First-principles data

When NaLiCa2Mn2V4(PO4)6 (P1) is calculated with r2SCAN+U, the B_0 is 107 GPa.
We ran DFT-r2SCAN on RbNbS2 (P63/mmc) and found that its modulus of elasticity in shear is 48 GPa and its Young's modulus E is 118 GPa.
When Al1 Ru2 Sc1 (Fm-3m, #225) is calculated with DFT-r2SCAN, the enthalpy of formation is -0.60 eV atom⁻¹.
When Cu1 S1 Se1 Y1 (P3m1, #156) is calculated with DD-r2SCANH with spin-orbit coupling, the calculated VBM–CBM gap is 2.23 eV.
When thallium magnesium fluoride (Fd-3m, #227) is calculated with r2SCAN+rVV10, the enthalpy of formation is -3.07 eV atom⁻¹.
In the lab, KMnO4 (Pnma) shows a volume of 16.20 Å³/atom (diffraction). We ran r2SCAN+U+rVV10 on potassium permanganate (Pnma, #62) and found that its volume per atom is 15.0 Å3/atom.
When Ir2 Mg1 O6 (P42/mnm, #136) is calculated with DFT-r2SCAN, the B_0 is 227 GPa.
We ran r2SCAN with independent particles and HSE06's gap, at 589 nm on As3 O12 Sb1 Sr2 (P-31m, #162) (gap: HSE06, wavelength: 589, thickness: 500) and found that its refractive index at 589 nm (for photon energies below the direct gap) is 1.80 and its refractive-index anisotropy Δn at 589 nm (when below the direct energy gap) is 0.047.
We ran DFT-r2SCAN on Hf1 O7 Sb2 (C2/c, #15) and found that its volume per atom is 11.8 Å3/atom.
We ran DFT-HSE06 on strontium selenite (Pnma, #62) and found that its calculated VBM–CBM gap is 5.30 eV.
When Mg12TeS11 (P2/m) is calculated with DFT-r2SCAN, the net magnetic moment μ is 0.00 μ_B/atom.
In experiments on Au1 Rb1 Se1 (Cmcm), the volume is 31.76 Å³/atom (diffraction). We ran r2SCAN+rVV10 on Au1 Rb1 Se1 (Cmcm, #63) and found that its volume per atom is 31.3 Å3/atom.
When ordered In0.25Ga0.25Al0.5N (I-4, #82) is calculated with DFT-HSE06, the calculated VBM–CBM gap is 3.35 eV.
When Ni3 O4 (Cmmm, #65) is calculated with r2SCAN+U, the enthalpy of formation is -1.06 eV atom⁻¹.
We ran DFT-r2SCAN on Re3 Ta1 Zr2 (R-3m, #166) and found that its modulus of elasticity in shear is 76 GPa and its Young's modulus E is 205 GPa.
We ran r2SCAN+rVV10 on Nb1 Sb4 Ti1 Zn2 Zr8 (I-42m, #121) and found that its net magnetic moment μ is 0.00 μ_B/atom.